Mo-Fe-Al compound MoFe2Al [I4/mmm, no. 139], -3% biaxial strain in the (001) plane; GGA-PBE; magnetic moment per atom: 0.0 μB/atom
orthorhombic ZnSiN2 [Pna2_1, no. 33], +1.5% uniaxial strain along [100], other dimensions held; MACE-MPA-0+D3(BJ) (machine-learned potential); strain energy: 2.573 meV/atom; uniaxial stress σ (positive in tension): 5.237 GPa
NbTi3Si4 (niobium titanium silicide) [Pmmm, no. 47]; r2SCAN+D3(BJ); volume: 14 Å³ per atom
PbTeO3 [P2_1/m, no. 11], -2% uniaxial strain along [010]; r2SCAN meta-GGA; volume: 18 Å³ per atom; vs measured: unstrained PbTeO3 (C2/c): volume = 17.46 Å³/atom (295 K, diffraction)
γ-Li3PO4; DFT-LDA; ΔE_f: -2.7 eV per atom; vs measured: Li3PO4 (Pmn21): formation enthalpy = -2096 kJ/mol, or -2.715 eV/atom (powder, 298.15 K, evaluated thermochemical data)
Li2CO3 [P6_3/mcm, no. 193]; AM05; lowest Γ-point phonon frequency excluding acoustic modes (imaginary reported as negative): 141.2 cm-1
TaHfS2Se2, freestanding sheet; RPBE; work function: 4.9 eV
MoSSe [P-6m2, no. 187]; GFN1-xTB (tight binding) (remark: doubtful: it relaxed to a cell whose proportions differ from the given one's by over 8%); volume: 19 Å³ per atom